How well do first-principles methods describe ZnSe (F-43m)?

### Lattice thermal conductivity at 300 K
| source | value | notes |
|---|---|---|
| Boltzmann equation in PET-MAD, on a structure that the potential relaxed and DFT didn't, by the Boltzmann equation in a learned potential | 21.61 W/(m K) | calculated |
| measured | 0.19 W/(cm K), or 19 W/(m K) | thermal conductivity, 300 K, lattice part |
| measured | 18 W/(m K) | thermal conductivity, 300 K, CVD material |
| measured | 0.2 W/(cm K), or 20 W/(m K) | thermal conductivity |
| measured | 17.68 W/(m K) | thermal conductivity, 295 K, photopyroelectric diffusivity and effusivity |